Simulation summary

Q: What does PET-OMat-S (machine-learned potential) give for InNi2Sb (space group P21) (remark: doubtful: it relaxed to a cell whose proportions differ from the given one's by over 8%)?
A: The formation enthalpy is -0.02 eV atom⁻¹.

Q: What does PBEsol give for Cd4SSe2Te (space group P3m1) ((0001) plane strained biaxially by +2%, remaining dimensions unchanged)?
A: The avg. NN distance rNN is 2.649 Å, the minimum first-shell coordination distance d_min of Se is 2.658 Å and the longest Se–neighbour distance in the first coordination sphere is 2.683 Å.

Q: What does PBEsol give for M'-TaLuO4 (+1% strain applied along the [010] axis)?
A: The electron band mass is 1.92 m_e.

Task: estimate the PET-OMat-S (machine-learned potential) result for Ti7CN6 (space group R-3m) (-1.2% strain applied along the [0001] axis).
Answer: mean atomic volume 9.6 A^3/atom

Q: What does LDA give for CuNiMo (space group P3m1) (remark: doubtful: it includes the strain energy of another functional's geometry)?
A: The formation enthalpy is 0.26 eV atom⁻¹.

Q: What does PET-MAD-S 1.6 (machine-learned potential) give for In3AsSb2 (space group I-4m2) (+1.5% biaxial strain in the (001) plane)?
A: The strain energy is 2.799 meV atom⁻¹ and the direction-averaged in-plane stress σip (positive for tension) is 0.911 GPa.

Measurements on Pt (Fm-3m) find a C44 of 76.5 GPa (single crystal, 300 K), a Poisson's ratio of 0.39 (298 K), a longitudinal speed of sound of 4.15 km/s, a transverse speed of sound of 1.67 km/s (polycrystal, 293 K) and a Debye temperature of 220 K (298 K, calorimetric, from heat capacity).
Q: What does LDA give for fcc Pt?
A: The stiffness matrix element C44 is 88.85 GPa, the isotropic Poisson ratio (VRH) is 0.388, the polycrystalline P-wave velocity is 4.256 km/s, the shear sound speed (polycrystalline) is 1.819 km/s and the Debye temperature ΘD from the average sound velocity is 249.8 K.

Q: What does r2SCAN give for Mg5SSe2Te2 (space group Imm2)?
A: The electron band mass is 0.26 m_e.

Q: What does GFN1-xTB (tight binding) give for ZrW3S4Se4 (space group P-6m2) (under biaxial strain of +2.4% in the (0001) plane) (remark: doubtful: it relaxed to a cell whose proportions differ from the given one's by over 8%)?
A: The mean atomic volume is 19.8 A^3/atom.

Experimentally, FeCaSi2O6 (C2/c) has a volume of 11.27 Å³/atom (297 K, diffraction).
Task: estimate the PBEsol result for hedenbergite (FeCaSi2O6) (without spin polarization).
Answer: mean atomic volume 10.5 A^3/atom

Q: What does MACE-MPA-0 (machine-learned potential) give for Sn2NiCu3Ag2 (space group Pm)?
A: The lowest q = 0 optical phonon frequency ν_opt (minus sign if imaginary) is 51.86 cm^-1.

Measurements on InAs (wurtzite, P63mc) find a band gap of 0.44 eV (nanostructure, 300 K, polarized photocurrent spectroscopy).
Task: estimate the HSEsol result for wurtzite InAs.
Answer: theoretical Eg 0.40 eV

Task: estimate the PBE result for NiFeO3 (space group R-3).
Answer: total magnetic moment per atom 0.00 μB per atom

In experiments on unstrained WO2 (monoclinic, P21/c), the density is 10.82 g/cm³ (X-ray density).
Task: estimate the PBEsol result for rutile WO2 (space group P42/mnm) (under biaxial strain of +1.2% in the (001) plane).
Answer: unit-cell edge length a 5.026 Å, c lattice constant 2.658 Å, ρ_calc 10.68 g/cm^3, avg. NN distance rNN 1.988 Å, minimum first-shell coordination distance d_min of O 1.988 Å and longest O–neighbour distance in the first coordination sphere 2.054 Å

Measurements on TiO2 (I41/amd) find a = 3.784, c = 9.515 Å (anatase) and a density of 3.84 g/cm³ (anatase, specific gravity).
Q: What does PBEsol give for anatase TiO2?
A: The unit-cell edge length a is 3.773 Å, the c lattice constant is 9.564 Å, the ρ_calc is 3.896 g/cm^3, the avg. NN distance rNN is 1.930 Å, the minimum first-shell coordination distance d_min of Ti is 1.930 Å and the longest Ti–neighbour distance in the first coordination sphere is 1.985 Å.

Task: estimate the r2SCAN result for SnZrPb2O6 (space group P4/mmm) (remark: doubtful: it includes the strain energy of another functional's geometry).
Answer: formation enthalpy -2.15 eV atom⁻¹

Q: What does vdW-DF-cx give for GaAlNAs (space group P-6m2) (remark: without LO-TO splitting)?
A: The maximum zone-center phonon frequency (no LO-TO splitting) is 460 cm^-1.

Q: What does r2SCAN give for MgFeTe2 (space group P-4m2) (remark: not the ground state; doubtful: so small a gap may close between the k-points)?
A: The theoretical Eg is 0.02 eV.

Q: What does PET-OMat-S (machine-learned potential) give for ordered Ta0.5Nb0.5P (space group Pc) (Pc configuration, 75% heteroatomic pairs)?
A: The mean atomic volume is 16.0 A^3/atom.

Q: What does GW (G0W0 from PBE) give for ordered Ge0.5Si0.5O2 (space group Cmmm) (under biaxial strain of -1% in the (001) plane)?
A: The theoretical smallest direct gap is 5.724 eV.

Q: What does PBEsol give for cubic perovskite MgCsF3?
A: The electron band mass is 0.43 m_e.

Q: What does PBE give for NbScO4 (space group P-4m2) (remark: doubtful)?
A: The electron band mass is 0.62 m_e.

Task: estimate the PBEsol result for ordered Hf0.25Zr0.75 (space group P63/mmc) ((0001) plane strained biaxially by +1.6%, remaining dimensions unchanged).
Answer: theoretical Eg 0.00 eV

Q: What does PBE give for Pd5Ni2Cu3B2 (space group F-43m)?
A: The mean atomic volume is 12.3 A^3/atom.